crystal  space group  functional  volume [Å³ per atom]  experimental value
tetragonal Ba₂MoO₈W  I-4  r2SCAN  16.8  -
orthorhombic Ag₃AsSe₄  Pmn2₁  r²SCAN+rVV10  24.6  -
monoclinic Ba₂C₁₀LaO₃  P2₁/c  r2SCAN  14.3  -
rhombohedral CuPdY₃  R3  revTPSS  23.8  -
hexagonal Ge₂Ni₃Sb  P6/mmm  LDA  14.3  -
monoclinic C₄Hf₈N₃  C2/m  r²SCAN+rVV10  12.8  -
orthorhombic Cu₅KSi₃  Cmcm  PBEsol  15.3  -
triclinic As₅BiO₃₀Ta₆  P1  r²SCAN+rVV10  12.3  -
Ti2NbCd2N2  R3m  r2SCAN  13.9  -
NbSbO5  P-1  r2SCAN  11.9  -
orthorhombic CdN₆Sn₃Zn₂  Pna2₁  r²SCAN+rVV10  14.1  -
K6Li4Ba5Mg5H30  R-3m  r2SCAN  14.2  -
monoclinic CdHgInO₁₄Ta₃Tl₂  C2/m  r²SCAN+rVV10  12.9  -
tetragonal Al₃Cu₄GeMg₈Se₁₆  P-42m  r²SCANh  24.1  -
monoclinic Ge₄Nb₁₆RbTe₁₆  Pm  r²SCAN+rVV10  27.5  -
monoclinic Al₃GaO₆  P2₁/m  r2SCAN  9.7  -
hexagonal Mg₂O₈Sn₃  P6₃mc  r2SCAN  12.1  -
monoclinic Bi₁₀Pb₁₃Te₁₅  C2/m  r²SCAN+rVV10  34.2  -
cubic Ga₃Ge₄Ni₃  Im-3m  r2SCAN  14.9  -
orthorhombic aluminum orthotantalate (AlTaO₄)  Cmmm  r2SCAN  10.3  AlTaO4 (C2/m): volume = 11.73 Å³/atom (diffraction)
monoclinic BaS₁₆Zn₁₅  Pm  r²SCANh  20.6  -
C15 CaNi2  Fd-3m  r2SCAN  15.0  -
cubic Co₂FeMn  Fm-3m  r2SCAN  11.5  -
MoGa2  Cmcm  r2SCAN  15.1  -